First-principles data

* tetragonal CdSnS$_2$ (P4/mmm), +1% axial strain in the [100] direction: PET-OMAD-S (machine-learned potential) mean atomic volume 21.6 Å^3/atom
* CuNiO2 (Pmmm): GGA-PBE mean atomic volume 9.4 Å^3/atom
* Ti8Si5Ge3 (C2/m), -1% biaxial strain in the (100) plane: GGA-PBE mean atomic volume 15.2 Å^3/atom
* monoclinic AlCdS$_2$Cl (P2/m), at 4.5 GPa: r²SCAN+D3(BJ) mean atomic volume 20.7 Å^3/atom
* rhombohedral Sn$_2$ZnCdO$_6$ (R3): SevenNet-l3i5 (machine-learned potential) mean atomic volume 12.7 Å^3/atom
* tetragonal NiRuSi$_2$ (P4/mmm), at 3 GPa: GGA-PBE mean atomic volume 11.9 Å^3/atom
* rhombohedral CdI$_2$ (R$\bar{3}$m): optB88-vdW mean atomic volume 36.7 Å^3/atom [experiment: CdI2 (P3m1): volume = 35.47 Å³/atom (diffraction)]
* rhombohedral AuNi$_3$Ge$_6$ (R$\bar{3}$m): GGA-PBE mean atomic volume 16.2 Å^3/atom
* cubic Ti$_2$SrBaO$_6$ (Fm$\bar{3}$m): optB88-vdW mean atomic volume 12.6 Å^3/atom
* tetragonal Pb$_3$ZnO$_4$ (I4mm): r²SCAN+rVV10 mean atomic volume 18.7 Å^3/atom
* β-Zr (Im$\bar{3}$m), at 1 GPa: PET-OMat-S (machine-learned potential) mean atomic volume 22.5 Å^3/atom [experiment: Zr (Im-3m) at ambient pressure: volume = 23.72 Å³/atom (diffraction)]
* rock-salt ZnTe: LDA mean atomic volume 22.6 Å^3/atom [experiment: ZnTe (F-43m): volume = 28.22 Å³/atom (diffraction)]
* MgAg2SiTe4 (I-4): GGA-PBEsol mean atomic volume 30.4 Å^3/atom
* tetragonal BeLiAs (P4/nmm): WC mean atomic volume 14.2 Å^3/atom [experiment: volume = 14.57 Å³/atom (diffraction)]
* Hf4CN3 (Pmmm): GGA-PBE mean atomic volume 11.9 Å^3/atom
* cubic CuSO$_4$ (F$\bar{4}$3m), at 1.5 GPa: r²SCAN mean atomic volume 19.3 Å^3/atom [experiment: CuSO4 (Pnma) at ambient pressure: volume = 11.30 Å³/atom (diffraction)]